Calculated properties

Within revPBE+D3(BJ), ZnHgTe2 (P-4m2, No. 115) (on the lattice of CdZnTe2) is found to have a calculated band gap of 0.23 eV.
Within GGA-PBE, Sc2AlN3 (C2/m) is found to have a calculated band gap of 0.44 eV.
GeSi9 (R3m) (on the lattice of SnSi9) was studied in HSE, where its calculated band gap equals 1.17 eV.
wurtzite AlSb was studied in HSE06@PBE, where its calculated band gap equals 1.52 eV. In the lab, AlSb (F-43m) shows a band gap of 1.65 eV (300 K).
Ga4TeSeS2 (P3m1, No. 156) (-2.4% biaxial strain in the (0001) plane) was studied in PBEsol0, where its calculated band gap equals 1.49 eV.
Al3ScZn2O8 (R-3m, No. 166) (-0.8% biaxial strain in the (0001) plane) was studied in optB86b-vdW, where its calculated band gap equals 3.67 eV.
FeMn2CSn (P4/mmm, No. 123) was studied in r²SCAN, where its calculated band gap equals 0.00 eV.
GaInO3 II was studied in HSE06@PBE, where its calculated band gap equals 3.13 eV. In experiments on GaInO3 (β-Ga2O3 type, C2/m), the band gap is 3.3 eV (approximate).
Within optB88-vdW, Al4PtMn (I4/mmm, No. 139) is found to have a calculated band gap of 0.00 eV.
AlInPAs (Pmm2, No. 25) was studied in GW (G0W0@PBEsol), where its calculated band gap equals 1.66 eV.
A free-standing 2D crystal of Sn2Se3Te (on the lattice of W2Se3Te) was studied in GGA-PBE, where its calculated band gap equals 0.00 eV.
α-SnCsI3 (Pm-3m, No. 221) (+2.4% uniaxial strain along [111]) was studied in HSE06@PBE, where its calculated band gap equals 0.84 eV.
ZrMoN2 (P4/mmm, No. 123) was studied in GGA-PBEsol, where its calculated band gap equals 0.00 eV.
Al2Ga3InN6 (Cm, No. 8) (+2% biaxial strain in the (001) plane, other dimensions held) was studied in mBJ, where its calculated band gap equals 2.58 eV.
Within LDA, Al8Te3Se3S2 (Pm) (on the lattice of Ga8Te3Se3S2) is found to have a calculated band gap of 0.50 eV.
Mo3TaS6Se2 (Imm2, No. 44) was studied in AM05, where its calculated band gap equals 0.00 eV.
BiAu2SbS4 (Cc, No. 9) was studied in HSE, where its calculated band gap equals 2.00 eV.
SnO2 (Pbca, No. 61) was studied in HSEsol, where its calculated band gap equals 2.90 eV. In experiments on SnO2 (rutile, P42/mnm), the band gap is 3.5 eV.
Within GGA-PBE, ZnMgO2 (P-4m2, No. 115) (at 10 GPa) is found to have a calculated band gap of 2.22 eV. When Mg0.5Zn0.5O (alloy) is measured, the band gap is 4.5 eV (film).
ZnCd2Se3 (I-4m2, No. 119) (-3% biaxial strain in the (001) plane, other dimensions held) was studied in GGA-PBE, where its calculated band gap equals 0.72 eV. Experiment gives unstrained ZnCd2Se3 (alloy, P63mc) a band gap of 1.99 eV (295 K, photoluminescence).
Within rSCAN, ReW2TaSe8 (Pmm2, No. 25) is found to have a calculated band gap of 0.00 eV.
Within r²SCAN, ScBiN2 (C2/m, No. 12) is found to have a calculated band gap of 0.53 eV.
PtPdSe4 (P21/c) (-1% biaxial strain in the (001) plane) was studied in optB88-vdW (remark: doubtful: so small a gap may close between the k-points), where its calculated band gap equals 0.07 eV.
Within GW (G0W0@PBE), K2Te (Fm-3m) (+6.75% shear strain between [001] and [110]) is found to have a calculated band gap of 3.87 eV.
Cu (+3% uniaxial strain along [111]) was studied in GGA-PBEsol, where its calculated band gap equals 0.00 eV. Measurements on unstrained Cu (Fm-3m) find a band gap of 0 eV (a metal, no gap).
Within GW (G0W0@PBE), cubic perovskite PbSnO3 (Pm-3m) (at 4 GPa) is found to have a calculated band gap of 3.10 eV. Experimentally, PbSnO3 (Fd-3m) at ambient pressure has a band gap of 2.8 eV (powder, UV-vis diffuse reflectance).
Within HSE, Sc2Ge2Te5 (P-3m1, No. 164) (+1.6% biaxial strain in the (0001) plane, other dimensions held) is found to have a calculated band gap of 1.11 eV.
Within LDA, orthorhombic ZnGeN2 (+3% uniaxial strain along [010], other dimensions held) is found to have a calculated band gap of 1.60 eV. Experimentally, unstrained ZnGeN2 (Pna21) has a band gap of 3.4 eV (photoluminescence).
Ga2Al4As3Sb3 (Cm) was studied in PBE0@PBE, where its calculated band gap equals 1.66 eV.
ScIn2YN4 (P3m1) (+3% biaxial strain in the (11-20) plane, other dimensions held) was studied in GGA-PBE, where its calculated band gap equals 0.69 eV.
LuTaO4 (P2/c) was studied in GGA-PBE, where its calculated band gap equals 4.34 eV.
NbRuP2 (P3m1, No. 156) (at 6 GPa) was studied in r²SCAN, where its calculated band gap equals 0.00 eV.